1. CdZnS2(11-20) surface in R3m, no. 160, 8.0 Å film: WC electron affinity (EA) 4.0 eV
2. Na2MgPb in P63/mmc: PBE a 5.144 Å, unit-cell parameter c 10.21 Å, theoretical density 3.938 g/cm^3, mean distance to the closest neighbouring atom 3.166 Å, shortest interatomic distance 2.970 Å; vs lab value: a = 5.11 Å (single crystal, 293 K, single-crystal X-ray diffraction)
3. 3R-MoSSe in R3m, no. 160, sheet, 2 layers: HSE06@PBE (remark: doubtful) ionization energy 5.9 eV
4. GaInO3(0001) surface in R-3, no. 148, 18.8 Å film: rSCAN (remark: doubtful: it includes the strain energy of another functional's geometry) γ_surf 1.3 J m⁻²
5. Ca2N in R-3m, no. 166: r²SCAN electronic density of states near the Fermi level (within about 0.2 eV) 0.274 states/eV per atom, mean Fermi velocity ⟨vF⟩ 5.070 10⁵ m/s
6. MgCdIn4O8 in F-43m, no. 216, neutral missing oxygen atom (next to 1 Cd and 3 In), 28-atom cell, from the pure elements: PBEsol defect formation enthalpy ΔHf 3.6 eV
7. VO2(R), (100) facet, 6.8 Å film: r²SCAN electronic density of states near the Fermi level (within about 0.2 eV) 0.800 states/eV per atom
8. Co2NiSi6(100) surface in I4/mmm, no. 139, 5.7 Å film: r²SCAN+rVV10 theoretical electronic band gap 0.0 eV
9. NiAs-type IrSn(10-10) surface in P63/mmc, no. 194, 13.8 Å film: r²SCAN electronic density of states near the Fermi level (within about 0.2 eV) 0.423 states/eV per atom
10. δ′-NbN in P63/mmc: AM05 electronic density of states near the Fermi level (within about 0.4 eV) 0.219 states/eV per atom
11. ScSb3Se4Te2 in Cm, no. 8, neutral missing selenium atom (next to 3 Sb and 3 Sc), 30-atom cell: PBEsol0 theoretical maximum gap around the Fermi energy 1.083 eV, theoretical highest occupied to lowest unoccupied eigenvalue gap 1.083 eV
12. FeB-type TiSi(010) surface, 7.2 Å film: PBEsol γ_surf 2.2 J m⁻²
13. K2NaAlF6(110) surface in Fm-3m, no. 225, 5.7 Å film: r²SCAN γ_surf 0.6 J m⁻²
14. Hf2ZrTiCl12 in P-31m, no. 162: PBE+D3(BJ) cell volume per atom 25 Å3/atom
15. VCrF6 in R-3, no. 148: PBEsol maximum site-projected spin moment 2.907 μ_B, enthalpy of mixing ΔH_mix from the R-3c end members VF3 and CrF3 11.18 meV atom⁻¹
16. Nb3CN2(100) surface in C2/m, no. 12, 14.1 Å film: PBEsol γ_surf 3.1 J m⁻²